- trigonal Mn2ZnAs2 in P-3m1, r2SCAN-optimized structure: mBJ calculated minimum direct energy gap 0.69 eV
- Tl2CeP2S7 in P21/c: OFR2 average volume per atom 25.5 Å³ per atom; vs measured: volume = 25.06 Å³/atom (175 K, diffraction)
- α-Al2O3: r2SCANh high-frequency relative permittivity 2.99; vs measured: electronic permittivity = 3.1 (single crystal, 300 K)
- monoclinic NaBa2Cu3S5 in C2/m: HSEsol calculated bandgap 1.55 eV
- CrB-type ZrPt: MS2 unit-cell edge length a 3.410 Å, b 10.326 Å, lattice constant c 4.277 Å
- scheelite LiLuF4: B3LYP average volume per atom 11.8 Å³ per atom
- Ruddlesden-Popper Sr2TiO4 in I4/mmm: optB86b-vdW average volume per atom 13.6 Å³ per atom; vs measured: volume = 13.58 Å³/atom (diffraction)
- orthorhombic Be4Si2O7(OH)2 in Cmc21, r2SCAN-optimized structure: AFQMC (remark: in a supercell of 34 atoms, carried to the infinite crystal by the RPA) average volume per atom 8.9 Å³ per atom; vs measured: volume = 8.94 Å³/atom (diffraction)